First-principles data

Compound; Space group; System; Functional; Remark; Result; experiment
Mn3NiCu2Al6; P2/m; at 6 GPa; LDA; -; magnetic moment per atom 0.5 μB/atom; -
tetragonal WSe₃; P4/ncc; -; r²SCAN; -; electron effective mass 0.72 m_e; -
B4 MgSe; -; -; PBEsol; -; atomic volume 26 Å³/atom; -
cubic KLaTi₂O₆; Fm-3m; -; PBEsol; -; "lowest optical-branch frequency at the BZ center (negative for an imaginary mode) -164.1 1/cm; mean electronic dielectric constant ε∞ 6.748; static refractive index n(0) averaged over directions 2.598; optical anisotropy Δn (ne − no) 0.000"; -
rock-salt BaTe; -; +2.4% strain along the [001] axis, no transverse cell relaxation; PBEsol0; -; calculated lowest direct band-gap energy E_dir 3.366 eV; -
dhcp Al; P63/mmc; +3% biaxial strain in the (0001) plane, other dimensions held; PBEsol; without LO-TO splitting; highest optical phonon frequency at Γ 303 1/cm; -
hexagonal SbB₂As₃; P-6m2; (0001) in-plane biaxial strain of -2%; PBE+D3(BJ); -; atomic volume 20 Å³/atom; -
Ga₆TeSe₂S₃; -; nanosheet, uniaxially strained by -0.8% along a shortest lattice vector; r²SCAN; -; "direction-averaged hole mass mh (harmonic mean) 0.311 m_e; strain energy 0.504 meV/atom; uniaxial membrane stress (negative in compression) -0.604 N/m"; -
monoclinic HfNiGe₂Si₂; C2; -; PET-OMat-S (machine-learned potential); -; lowest optical-branch frequency at the BZ center (negative for an imaginary mode) -37.41 1/cm; -
PtTe₂; -; nanosheet; PBE; -; lowest optical-branch frequency at the BZ center (negative for an imaginary mode) 126.1 1/cm; -
tetragonal LaScO₃; I4/mcm; -; r²SCAN; -; atomic volume 13 Å³/atom; LaScO3 (Pnma): volume 13.31 Å³/atom (diffraction)
tetragonal Sr₂HfSnO₆; P4/mmm; input structure in space group P4/mmm; HSE06@PBE; -; calculated lowest direct band-gap energy E_dir 4.829 eV; -
orthorhombic CrB₄; Immm; -; WC; -; atomic volume 7 Å³/atom; volume 7.48 Å³/atom (293 K, diffraction)
monoclinic ordered NiGe₀.₂₅Si₀.₇₅; Pm; (010) in-plane biaxial strain of +1.2%; PBE; -; "longest Ni–X distance (X = first-shell neighbor) 2.821 angstrom; out-of-plane strain normal to (010) -1.869 %"; -
rhombohedral ordered Ge₀.₂Si₀.₈; R3m; +1% uniaxial deformation along [0001]; PBE; -; atomic volume 21 Å³/atom; -
AgVO3; Fd-3m; -; r²SCAN; -; atomic volume 12 Å³/atom; AgVO3 (C2/c): volume 14.08 Å³/atom (diffraction)